Simulation summary

With PBEsol0, we obtain for tetragonal Pb<sub>2</sub>ZnSSe<sub>2</sub> (I-4m2, no. 119) (on the lattice of Cd2ZnSSe2) a computed energy gap of 1.25 eV.

With LDA (VWN), we obtain for trigonal Pt<sub>3</sub>Se<sub>4</sub>Te<sub>2</sub> (P3m1, no. 156) (+2% biaxial strain in the (0001) plane) a computed energy gap of 0.00 eV.

Calculations on monoclinic ordered Ge<sub>0.25</sub>Si<sub>0.75</sub>O<sub>2</sub> (C2, no. 5) with PBEsol yield a computed energy gap of 4.44 eV.

With WC, we obtain for ScInN2 (I41/amd) a computed energy gap of 1.51 eV.

With HSE06@PBE, we obtain for hexagonal BN a computed energy gap of 4.82 eV. Measurements on BN (P63/mmc) find a band gap of 5.9 eV (h-BN, approximate).

With vdW-DF-C09, we obtain for orthorhombic ordered PbZr<sub>0.5</sub>Ti<sub>0.5</sub>O<sub>3</sub> (Amm2, no. 38) a computed energy gap of 2.20 eV.

With PBEsol, we obtain for monoclinic ordered Ge<sub>0.3125</sub>Si<sub>0.6875</sub> (Pm, no. 6) (+1% biaxial strain in the (001) plane) a computed energy gap of 0.34 eV.

Calculations on γ-Si3N4 (Fd-3m) with PBE+D4 yield a computed energy gap of 3.41 eV. In the lab, Si3N4 (Fd-3m) shows a band gap of 5.05 eV.

With rSCAN, we obtain for a sheet of NbS2Cl2 (on the lattice of NbS2Br2) a computed energy gap of 1.82 eV.

With rev-vdW-DF2, we obtain for orthorhombic SiCO<sub>4</sub> (Cmmm, no. 65) (at 8 GPa) a computed energy gap of 1.72 eV.

With HSEsol, we obtain for trigonal Hf<sub>3</sub>S<sub>4</sub>Se<sub>2</sub> (P-3m1, no. 164) (+1.5% shear strain between [0001] and [1-100]) a computed energy gap of 0.71 eV.

With HSE06, we obtain for cubic Ba<sub>2</sub>BiTaO<sub>6</sub> a computed energy gap of 3.78 eV. When Ba2BiTaO6 (R-3) is measured, the band gap is 3.2 eV (film, 40 nm, optical absorption).